{"compound": "Ca2Y2CAs2", "space_group": "P-6m2", "system": "P substituting for C, 1 in 4", "method": "r2SCAN", "a-axis length [angstrom]": 4.252, "c lattice constant [angstrom]": 12.02, "average distance from the dopant site to its 5 nearest neighbors [angstrom]": 2.721, "volumetric strain based on volume per atom [%]": 3.756}
{"compound": "YScInN3", "space_group": "No. 44", "system": "tin substitutional on indium, substitution level 1/9", "method": "r²SCAN+rVV10", "substitution energy E_sub [eV]": 1.18}
{"compound": "CdO", "space_group": "No. 216", "system": "neutral lithium interstitial defect, 32-atom supercell", "method": "PBEsol", "maximum change in position of a host atom [angstrom]": 0.199}
{"compound": "CuGaTe2", "space_group": "R-3m", "system": "(11-20) surface, 6.0 Å film", "method": "PBEsol", "surface energy [J/m²]": 0.63}
{"compound": "CaCu5-type YNi5", "method": "PBE", "magnetization M [μB/atom]": 0.16}
{"compound": "In3GaTe2Se2", "space_group": "P3m1", "system": "neutral Se vacancy (next to 3 In), 32-atom cell", "method": "HSE06@PBE", "theoretical widest band gap in the vicinity of the Fermi level [eV]": 0.467, "theoretical energy gap between occupied and unoccupied states [eV]": 0.467}
{"compound": "HfO2", "system": "(010)-oriented film, film thickness ~8 Å", "method": "HSE06@PBE", "IP [eV]": 4.91}
{"compound": "Sr3As4", "space_group": "No. 43", "method": "PBE+D3", "theoretical minimum vertical band gap [eV]": 0.804}
{"compound": "alpha-SnSe", "system": "two-dimensional (2D) nanosheet, 1 layer thick", "measured": "bulk SnSe (orthorhombic layered, Pnma): smallest direct gap 1.06 eV (single crystal, 300 K, spectroscopic ellipsometry)", "method": "WC", "theoretical minimum vertical band gap [eV]": 0.884}
{"compound": "beta-Si3N4", "system": "vanadium substitutional on silicon, substitution level 1/12", "method": "PBEsol", "remark": "doubtful", "maximum atom-resolved spin moment [μB]": 0.912}
{"compound": "beta-Ge3N4", "space_group": "No. 176", "system": "aluminum substitutional on germanium, substitution level 1/12", "method": "HSE06+D3(BJ)", "theoretical widest band gap in the vicinity of the Fermi level [eV]": 2.478, "theoretical energy gap between occupied and unoccupied states [eV]": 0.000, "net μ_spin per cell [μB]": 1, "maximum atom-resolved spin moment [μB]": 0.225}
{"compound": "CSi4", "space_group": "C2/m", "system": "(010) surface, 5.2 Å film", "method": "PBEsol", "surface energy [J/m²]": 1.28}